Q: What does r²SCAN give for Au3PSe4 (space group No. 164)?
A: The calculated band gap is 1.23 eV.

Q: What does HSEsol give for Zn3TeSe2 (space group Cc)?
A: The calculated band gap is 2.17 eV.

Q: What does HSE give for HgCd2Te3 (space group No. 9)?
A: The calculated band gap is 0.95 eV.

Q: What does r²SCAN give for Sc2Mo (space group No. 129)?
A: The calculated band gap is 0.00 eV.

Task: estimate the HSE result for CdBe4Te5 (space group No. 119).
Answer: calculated band gap 2.48 eV

Task: estimate the r²SCAN result for Ba3SrMg2Si4O14 (space group No. 8).
Answer: calculated band gap 5.22 eV

Q: What does HSE give for SmGaGe (space group No. 156) (remark: 4f levels left out)?
A: The calculated band gap is 0.00 eV.

Task: estimate the HSE result for RbLiCl2 (space group Cmcm).
Answer: calculated band gap 6.55 eV

Task: estimate the HSE result for Rb2Na(CO3)F (space group No. 5).
Answer: calculated band gap 5.56 eV

Q: What does HSE give for SrAl2Sb2O7 (space group No. 148)?
A: The calculated band gap is 4.45 eV.

Task: estimate the HSE result for thallium indium selenide (space group No. 166).
Answer: calculated band gap 0.43 eV
Measurements on TlInSe2 (I4/mcm) find a band gap of 1.1 eV.

Q: What does r²SCAN give for Cr3AlB4 (space group No. 47)?
A: The calculated band gap is 0.00 eV.

Task: estimate the DD-r2SCANH with spin-orbit coupling result for double perovskite Ba2YSbO6 (space group No. 225).
Answer: calculated band gap 7.01 eV

Task: estimate the HSE result for Li2Cd3O4 (space group No. 12).
Answer: calculated band gap 1.59 eV

Q: What does HSE give for HgCd4Te5 (space group No. 82)?
A: The calculated band gap is 1.24 eV.
In experiments on HgCd4Te5 (alloy, F-43m), the band gap is 1.05 eV (300 K, optical transmission).

Task: estimate the HSE result for OsGa2 (space group Fddd).
Answer: calculated band gap 1.29 eV

Q: What does r²SCAN give for Fe3Au (space group Pm-3m)?
A: The calculated band gap is 0.00 eV.

Q: What does r²SCAN give for SmRhGe3 (space group No. 107) (remark: 4f levels left out)?
A: The calculated band gap is 0.00 eV.

Q: What does r2SCAN+rVV10 give for AgPt2Se3 (space group No. 164)?
A: The calculated band gap is 0.22 eV.

Q: What does r2SCAN+rVV10 give for (CH6N3)(N3O4) (space group P-1)?
A: The calculated band gap is 2.84 eV.

Task: estimate the r²SCAN result for BaRh2Cu (space group No. 160).
Answer: calculated band gap 0.00 eV

Q: What does r²SCAN give for La5Rh15B4 (space group No. 123)?
A: The calculated band gap is 0.00 eV.

Task: estimate the HSE result for Sr3In2O5F2 (space group I4/mmm).
Answer: calculated band gap 3.22 eV

Q: What does GW (G0W0@r2SCAN) give for rocksalt lithium chloride (space group No. 225)?
A: The calculated band gap is 9.55 eV.
When it is measured, the band gap is 9.5 eV (NaCl structure, approximate value).

Q: What does HSE give for Pb3GeTe4 (space group No. 221)?
A: The calculated band gap is 0.59 eV.

Q: What does HSE give for SrGa2Ge2O8 (space group No. 14)?
A: The calculated band gap is 5.16 eV.

Q: What does HSE give for CaPbAl4O8 (space group No. 44)?
A: The calculated band gap is 5.25 eV.

Task: estimate the r2SCAN+rVV10 result for Ba2GaPS5 (space group No. 62) (non-spin-polarized).
Answer: calculated band gap 2.57 eV

Q: What does r2SCAN+U give for Cu2CoSiO5 (space group C2/m)?
A: The calculated band gap is 1.07 eV.

Q: What does HSE give for CsCu2Cl3 (space group No. 63)?
A: The calculated band gap is 3.44 eV.
In experiments on CsCu2Cl3 (Cmcm), the optical gap is 4.33 eV (film, 90 K, optical absorption).

Q: What does r²SCAN give for LiCu4Se4 (space group No. 166) (non-spin-polarized)?
A: The calculated band gap is 0.00 eV.

Task: estimate the r²SCAN result for Y2CuGe4 (space group No. 2).
Answer: calculated band gap 0.00 eV